Calculated properties

UCr₂Cs₂Se₆ (space group C2/m, No. 12)
functional: hybrid DFT (HSE06)
calculated band gap: 1.75 eV

Li₃VP₂O₈ (space group P-1, No. 2)
functional: r2SCAN+U
nearest neighbours (P–O): 1.50 Å
nearest neighbours (Li–O): 1.90 Å
nearest neighbours (V–O): 1.97 Å

ScHgNaCl₆ (space group P-31c, No. 163)
functional: r2SCAN+rVV10
volume: 25.1 Å³/atom

NpCdI₆ (space group P-31m, No. 162)
functional: r2SCAN+rVV10
energy of formation: -0.95 eV/atom

MoGaO₄ (space group I4₁md, No. 109)
functional: r2SCAN+U
gap slope with pressure: -15.0 meV/GPa
calculated gap slope with log volume: 3.31 eV
log moment slope with log volume: 0.51
hydrostatic bulk modulus: 221 GPa

ScZnGe2 (space group I4/mmm)
functional: DFT (r2SCAN)
interband ε2 (0.5 eV): 74
interband ε2 (0.75 eV): 55
interband ε2 (1 eV): 42
interband ε2 (1.25 eV): 29
interband ε2 (1.5 eV): 26
interband ε2 (2 eV): 25

BaPt (space group Cmcm)
functional: DFT (r2SCAN)
absorption of a small sphere in water (400 to 700 nm): 13 μm²/μm³
absorption of a small sphere in water (700 to 1350 nm): 4.0 μm²/μm³

SnTiCuS₄ (space group Imma, No. 74)
functional: DFT (r2SCAN)
calculated band gap: 0.00 eV

Ru₅VSc₄ (space group P4/mmm, No. 123)
functional: DFT (r2SCAN)
permittivity at 633 nm (ε1): 3.2
permittivity at 633 nm (ε2): 22

DyNiSO₇H₃ (space group Pnma, No. 62)
functional: r2SCAN+U
elastic constant (C44): 34.1 GPa
elastic constant (C55): 46.2 GPa
elastic constant (C66): 49.2 GPa

AuAg₂NaCl₈ (space group P2/m, No. 10)
functional: r2SCAN+rVV10
volume: 25.3 Å³/atom

FeTlC₃O₄N (space group P2₁3, No. 198)
functional: DFT (r2SCAN)
volume: 17.4 Å³/atom
experimental value: volume = 17.35 Å³/atom (diffraction)

Pd3Ag6Au2 (space group P-1)
functional: DFT (r2SCAN)
states at Fermi level with spin-orbit coupling: 0.26 per eV per atom

NpScCaO₆ (space group P-31c, No. 163)
functional: r2SCAN shifted to the HSE06 gap + spin-orbit coupling
onset of direct absorption at 1 per μm: 2.86 eV
calculated onset above band gap: 0.04 eV
onset of direct absorption at 10 per μm: 4.02 eV
direct absorption at 589 nm: 0.00 per μm
efficiency of an ideal solar cell 0.5 μm thick by direct absorption: 6.1 %

Al₂Cu₂PtPdZr₂ (space group P-4m2, No. 115)
functional: DFT (r2SCAN)
nearest neighbours (Cu–Al): 2.74 Å
nearest neighbours (Pd–Al): 2.74 Å
nearest neighbours (Zr–Cu): 2.74 Å
nearest neighbours (Zr–Pd): 2.74 Å
nearest neighbours (Zr–Pt): 2.74 Å

FeTi₄P₆O₂₄ (space group P-1, No. 2)
functional: r2SCAN+U
distance to the next valence band of its spin: 0.76 eV
distance to the valence top of the other spin: 0.79 eV